Simulation summary

Ta4Nb7 (space group P-1) (-0.5% biaxial strain in the (001) plane) was studied in PET-MAD-S 1.6 (machine-learned potential), where its energy relative to the unstrained cell equals 0.309 meV/atom and its mean in-plane stress, positive in tension equals -0.489 GPa.
K5AuO2Se (space group P4/mmm) was studied in hybrid DFT (HSE06), where its calculated smallest direct gap equals 2.753 eV.
NaAlTiSe4 (space group I-4) was studied in hybrid DFT (HSE06), where its onset of strong absorption (10 per μm) equals 2.999 eV, its reflectance at 589 nm equals 18.45 %, its refractive index at 589 nm equals 2.506, its extinction coefficient at 589 nm equals 0.000, its refractive index at 193 nm equals 2.256 and its extinction coefficient at 193 nm equals 0.932.
Cr3GaC2 (space group P63/mmc) (-0.5% uniaxial strain along [11-20]) was studied in PET-OMat-S (machine-learned potential), where its volume equals 10.3 Å³ per atom.
CdZn2SSe2 (space group Imm2) was studied in Stillinger-Weber (force field), where its volume equals 23.4 Å³ per atom.
Rb2NaBi (space group P6_3/mmc) (on the lattice of K2NaBi) was studied in B3LYP, where its calculated band gap equals 0.97 eV.
Within hybrid DFT (HSE06), scheelite strontium tungsten oxide is found to have a lattice constant a of 5.457 Å, a lattice constant c of 12.01 Å, a density of 6.231 g/cm³, a mean distance to the nearest neighbour of 1.920 Å, a shortest distance from Sr to its first shell of neighbours of 2.595 Å and a longest distance from Sr to its first shell of neighbours of 2.636 Å. Measurements on it find a = 5.41, c = 11.92 Å (H0_4 type) and a density of 6.354 g/cm³ (scheelite).
Within hybrid DFT (HSE06), Sr3SiO (space group Imma) is found to have a calculated smallest direct gap of 0.616 eV. Experimentally, Sr3SiO (Pnma) has a band gap of 0.84 eV (powder, diffuse reflectance).
CSe2 (space group P42/mnm) was studied in rVV10, where its volume equals 29.4 Å³ per atom.
C5H5Br2N (space group Pca2_1) was studied in GW (G₀W₀@r2SCAN), where its calculated smallest direct gap equals 5.168 eV.
LaFBr2 (space group P6_3/mmc) was studied in rev-vdW-DF2, where its volume equals 26.8 Å³ per atom.
caesium arsenate (space group Imm2) was studied in MACE-MPA-0+D3(BJ) (machine-learned potential), where its shear modulus (Hill average) equals 8.14 GPa, its Young's modulus (Hill average) equals 22.08 GPa, its Poisson's ratio (Hill average) equals 0.355, its longitudinal speed of sound in a polycrystal equals 2.802 km/s, its transverse speed of sound in a polycrystal equals 1.327 km/s and its elastic Debye temperature equals 153.8 K.